Formula & Symmetry & System & Theory & Remark & Result & observed \\
\hline
monoclinic Hg1 Mg2 Sn2 Te5 & Cm, #8 & - & GGA-PBEsol & - & mean atomic volume 28.2 Å3/atom & - \\
FeCu2 & Fmmm & -0.75% biaxial strain in the (001) plane & GGA-PBEsol & not the ground state & magnetic moment per atom 0.00 μ_B/atom & - \\
Fe2P2O7 & C2/m & - & HSE & - & mean atomic volume 11.0 Å3/atom & Fe2P2O7 (P21/c): volume 11.11 Å³/atom (298 K, diffraction) \\
KRb5Ag2Br4 & C2/m & -1.5% uniaxial strain along [100] & GGA-PBEsol & - & mean atomic volume 40.7 Å3/atom & - \\
cubic Bi2 O7 Si2 & Fd-3m, #227 & - & HSE & - & ρ 8.154 g/cm^3; avg. NN distance rNN 1.930 Å; lattice constant a 9.847 Å; mean distance d_avg of the 6 nearest atoms from the Si site 1.854 Å & - \\
tetragonal Co1 Fe5 Rh2 & P4₂/mmc, #131 & - & r²SCAN & - & N(E) within ~0.4 eV of EF 0.422 states/eV per atom; spin polarization near EF -44.52 %; highest spin moment of any atom 3.119 μ_B & - \\
monoclinic Al1 O3 Sb1 & Cm, #8 & constrained to the SbGaO₃ lattice & r²SCAN & - & energy at which optical absorption first reaches 10 per micrometre 4.135 eV; 589 nm reflectivity 13.40 %; real refractive index (589 nm) 2.155; imaginary refractive index (589 nm) 0.000; real refractive index (193 nm) 2.152; imaginary refractive index (193 nm) 1.233 & - \\
trigonal Sr₂CN₂H₂ & P-3m1, #164 & - & PET-MAD-S 1.6 (machine-learned potential) & - & E_f -0.87 eV per atom & - \\